Compound & Symmetry & System & Theory & Remark & Result & observed \\
\hline
Ga2AlN3 & Cc & - & DFT-PBEsol & - & volume 11.1 Å3/atom & - \\
BiFLiN & P3m1, No. 156 & - & rev-vdW-DF2 & - & m$_{e}$* 0.30 m_e & - \\
O$_{4}$SiSn & Cmmm, No. 65 & at 6 GPa & PW91 & - & orientationally averaged effective hole mass (harmonic average) 1.374 m_e & - \\
AsNi$_{2}$Sb & P$\bar{6}$m2, No. 187 & at 2 GPa & DFT-PBE & - & volume 15.9 Å3/atom & - \\
TiGe & Fm-3m & - & MACE-MPA-0 (machine-learned potential) & - & polycrystalline shear modulus in the Voigt-Reuss-Hill approximation 45.39 GPa; Young's modulus (Voigt–Reuss–Hill average) 121.8 GPa; c$_{11}$ 305.0 GPa; c$_{12}$ 39.54 GPa; c$_{44}$ 17.69 GPa; ν$_{VRH}$ 0.342 & - \\
PdAuSn8 & C222 & +1% biaxial strain in the (001) plane & DFT-PBEsol & - & volume 24.4 Å3/atom & - \\
CsO$_{8}$P$_{2}$Sb & P$\bar{3}$, No. 147 & uniaxial [0001] strain of -0.8% & optB88-vdW & - & volume 15.7 Å3/atom & unstrained CsO8P2Sb (P-3): volume = 15.50 Å³/atom (293 K, diffraction) \\
InAl2P3 & P3m1 & - & PET-OMat-S (machine-learned potential) & doubtful: it includes the strain energy of another functional's geometry & formation energy 0.12 eV atom⁻¹ & - \\
InBSb2 & R3m & - & DFT-PBEsol & - & volume 25.6 Å3/atom & - \\
AuNiO$_{2}$ & P6$_{3}$/mmc, No. 194 & uniaxial strain ∥ [1$\bar{1}$00]: +3%, transverse dimensions constant & DFT-PBEsol & - & ⟨d$_{NN}$⟩ 1.975 Å; minimum first-shell coordination distance d$_{min}$ of Au 2.054 Å; d$_{max}$ from Au to its first coordination shell 2.054 Å & - \\
PtPdSe2S2 & - & sheet, +1% uniaxial strain along a shortest lattice vector & DFT-PBE & doubtful & ionization energy 5.70 eV & - \\
FeO$_{3}$Sb & R3c, No. 161 & - & DFT-PBEsol & - & volume 12.2 Å3/atom & - \\